{"formula": "NbGaO4", "sg": "C2/m, #12", "xc": "r²SCAN", "cell volume per atom [Å3/atom]": 12, "measured": "NbGaO4 (C2): volume = 12.59 Å³/atom (diffraction)"}